Computed values

HfCu4In (space group F-43m) by r²SCAN → theoretical band gap 0.00 eV
silicon-doped Al43Ga5N48 subjected to −1.5% strain by HSE (32% exact exchange) → energy over the unstrained binaries 30 meV per cation
SmCuGa3 (space group I4mm) by r²SCAN → energy of formation -0.58 eV per atom
C impurity in Al10Ga26N36 by VASP (PBE) → level above the valence edge 0.5734 eV, log10 of the hole capture coefficient -5.47 cm³/s, DLTS peak temperature 248 K, radiative electron capture coefficient 1.21 10⁻¹³ cm³/s
Cs3MgH5 (space group I4/mcm) by r²SCAN → volume 24.6 Å³ per atom [observed: volume 24.90 Å³/atom (diffraction)]
U2RhHg2 (space group I4/mmm) by r²SCAN → volume 22.6 Å³ per atom
MgBe2N2 (space group Pnma), C replacing N (C_{N}) by the study of a defect (r²SCAN+rVV10, against HSE06's band edges) → defect's formation energy in mid-gap, under the growth that favours it 0.45 eV
Cu2Hg3Cl8 (space group R-3m) by r²SCAN+rVV10 → energy of formation -0.76 eV per atom